Benchmark for CeIr3 (R-3m)

### Lattice constant a
| source | value | notes |
|---|---|---|
| r²SCAN | 5.296 Å | calculated |
| GGA-PBEsol | 5.263 Å | calculated |
| lab | 5.295 Å | rhombohedral PuNi3 type, hexagonal setting, diffraction |

### Volume
| source | value | notes |
|---|---|---|
| GGA-PBEsol | 17.47 Å³/atom | calculated |
| GGA-PBE | 18.09 Å³/atom | calculated |
| BEEF-vdW | 18.3 Å³/atom | calculated |
| PET-OMat-S (machine-learned potential) | 18.07 Å³/atom | calculated |
| LDA | 17.29 Å³/atom | calculated |
| SCAN | 17.08 Å³/atom | calculated |
| r²SCAN | 17.79 Å³/atom | calculated |
| lab | 17.65 Å³/atom | diffraction |

### Lattice constant c
| source | value | notes |
|---|---|---|
| GGA-PBEsol | 26.22 Å | calculated |
| r²SCAN | 26.44 Å | calculated |
| lab | 26.219 Å | rhombohedral PuNi3 type, hexagonal setting, diffraction |
| lab | 26.22 Å | diffraction |